Calculated properties

CoPd₄Sn₅ (#123) by r2SCAN meta-GGA (remark: doubtful: it includes the strain energy of another functional's geometry) → ΔE_f -0.14 eV per atom
IrCo₂Pd₂ (#85) by BEEF-vdW → magnetization M 0.96 μ_B/atom
LiAl₂TaO₆ (#148) by MACE-MPA-0 (machine-learned potential) → ΔE_f -2.90 eV per atom
ScRuC₂ (#129) by GGA-PBEsol → bulk modulus B_0 209 GPa
Ru₃CuGa₄ (#166), at 4 GPa by GGA-PBEsol → DOS near E_F (about ±0.2 eV) 0.263 states/eV per atom
Rb₂SeCl₄Br₂ (#139), in the unit cell of Rb₂SCl₄Br₂ by r2SCAN meta-GGA → electron effective mass 0.46 m_0
AuCu₂Sn₄ (#12) by HSE06 hybrid DFT → DOS near E_F (about ±0.2 eV) 0.331 states/eV per atom
C₁₄H₁₂Cl₆Si₂ (#2), at 1 GPa by rVV10 (remark: doubtful: the cell isn't fully relaxed) → electron effective mass 1.96 m_0
Nb3In (Pm-3n), +2% biaxial strain in the (001) plane by MS0 → calculated band gap 0.00 eV [expt.: unstrained Nb3In (Pm-3n): band gap 0 eV (a metal, no gap)]
Ca₂BO₃F (#167) by r2SCAN meta-GGA → elastic constant C33 78.63 GPa, elastic constant C44 1.91 GPa, ν_H 0.435
Al2PAs (Pmn21), +2.4% uniaxial strain along [010] by evGW0@r2SCAN → calculated band gap 2.28 eV
Gd3MgCd12 (P-6m2) by r2SCAN meta-GGA → V/N 23.2 Å³/atom